First-principles data

Sn3Si2 (R-3m), +1% biaxial strain in the (0001) plane by PBEsol => volume 28.8 Å^3/atom
NbMnFeGa (P-43m) by r²SCAN => volume 14.4 Å^3/atom
CoCrH6 (R-3) by r²SCAN => volume 6.4 Å^3/atom
Ba3SiN3 (R-3) by r²SCAN => volume 22.3 Å^3/atom
CrPt5P (P4/mmm) by PBEsol => volume 14.8 Å^3/atom
Nb2MoSe2Te4 (P3m1) by r2SCAN+rVV10 => volume 25.8 Å^3/atom
Ta2TiMoSi4 (Pmm2), -0.5% uniaxial strain along [010] by HSE06 => volume 15.2 Å^3/atom
C5H3BrN2Se2 (P1), at 4 GPa by rVV10 => volume 12.6 Å^3/atom
Fr2HfH6 (P-3m1) by SCAN => volume 20.5 Å^3/atom
Ta5W4Ni (P4/mmm) by r²SCAN => volume 16.3 Å^3/atom
p-chloranil (C6Cl4O2), at 4.5 GPa by HSE06+D3(BJ) => volume 13.9 Å^3/atom; vs experiment: C6Cl4O2 (P21/c) at ambient pressure: volume 16.71 Å³/atom (123 K, diffraction)
C5H6N2O4 (P-1), +3% biaxial strain in the (010) plane by HSE06+D3 => volume 9.8 Å^3/atom; vs experiment: unstrained C5H6N2O4 (P-1): volume 9.88 Å³/atom (293 K, diffraction)
Y3In3Si (Imm2) by PET-OMat-S (machine-learned potential) => volume 25.9 Å^3/atom
Ni2Zn (Immm) by r2SCAN-L => volume 11.4 Å^3/atom
Pb3SnSeTe2S (Pmm2), -1.6% biaxial strain in the (001) plane by PBEsol => volume 29.1 Å^3/atom
NiSe2 (P-3m1) by r2SCAN+D3(BJ) => volume 17.8 Å^3/atom; vs experiment: NiSe2 (Pa-3): volume 17.67 Å³/atom (diffraction)
C6H11AuCl2S3 (P2_12_12_1), +1% uniaxial strain along [001] by r2SCAN+D3(BJ) => volume 12.1 Å^3/atom; vs experiment: unstrained C6H11AuCl2S3 (P212121): volume 12.47 Å³/atom (173 K, diffraction)
SrMg6Al2 (P4/mmm), -0.75% biaxial strain in the (001) plane by PBEsol => volume 23.8 Å^3/atom
Ti8Ru3Cu5 (P4mm) by PBEsol => volume 14.0 Å^3/atom
BaCaScTiO6 (F-43m) by MS-B86bl => volume 13.4 Å^3/atom
CdHg3Zn4S8 (P3m1) by SOGGA => volume 21.9 Å^3/atom
W2Ru2Cu3Ni (Cmmm) by PBEsol => volume 12.8 Å^3/atom
CaMgCu2Sb2 (P-3m1) by PBEsol => volume 20.5 Å^3/atom
Ca8Bi3PO2 (Amm2) by r²SCAN => volume 25.6 Å^3/atom
SiCl2F3I (Cmce), at 2 GPa by rVV10 => volume 20.2 Å^3/atom
Na2ZrTeO6 (R-3) by PBEsol => volume 12.1 Å^3/atom
Mn6SiGeC2 (I-42m), +1% biaxial strain in the (001) plane by PBEsol (remark: doubtful) => volume 10.6 Å^3/atom
TiRh7 (Fm-3m), +2% biaxial strain in the (110) plane by r2SCAN+SOC => volume 14.2 Å^3/atom
Sn2MgO3 (Pmn2_1) by r²SCAN => volume 19.1 Å^3/atom
Ca2SbH (P4/nmm) by HSE06 => volume 23.0 Å^3/atom
Y2ScAlO6 (C2/m) by vdW-DF2 => volume 12.0 Å^3/atom
Lu6Cu2ZnAg3 (I4mm) by PBEsol => volume 20.3 Å^3/atom